Simulation summary

- Ca₄Co in Pm3̄m: GGA-PBEsol Hill-averaged Poisson ratio 0.251, longitudinal sound speed in the polycrystalline material 4.636 km/s, speed of sound (shear waves, polycrystal) 2.673 km/s, elastic Debye temperature θD 277.6 K
- GeSe2 in I-42d, +1.5% biaxial strain in the (110) plane: GGA-PBEsol cell volume per atom 27 Å3/atom
- Sr3SeTe2 in P-3m1, on the lattice of Ba3SeTe2: PBE0 computed bandgap energy 3.4 eV
- IrNbW₂ in Ama2: r2SCAN+D3(BJ)-ATM DOS near EF (about ±0.2 eV) 0.925 states/eV per atom
- MoPd₅ in Cmmm: HSE lowest ω_opt(Γ) (< 0 if imaginary) 108.1 cm⁻¹
- CuMgZr₄ in P4/mmm: GGA-PBEsol ρ0λ within the basal plane 15.74 10⁻¹⁶ Ω m², c-axis resistivity–mean free path product 43.68 10⁻¹⁶ Ω m², Hill-averaged Poisson ratio 0.304, longitudinal sound speed in the polycrystalline material 4.666 km/s, speed of sound (shear waves, polycrystal) 2.474 km/s, elastic Debye temperature θD 300.6 K
- trigonal BaSi₂ in P3̄m1, ε = +2.4% along [0001], all other strain components zero: PET-OMat-S (machine-learned potential) (remark: without LO-TO splitting) highest phonon wavenumber at q = 0 (without LO–TO splitting) 390 cm⁻¹; vs experiment: BaSi2 (orthorhombic, Pnma): highest zone-centre phonon = 486 cm⁻¹ (film, Raman microscopy)
- GeMo₂Si₃ in P4mm: GGA-PBEsol bulk elastic modulus 208 GPa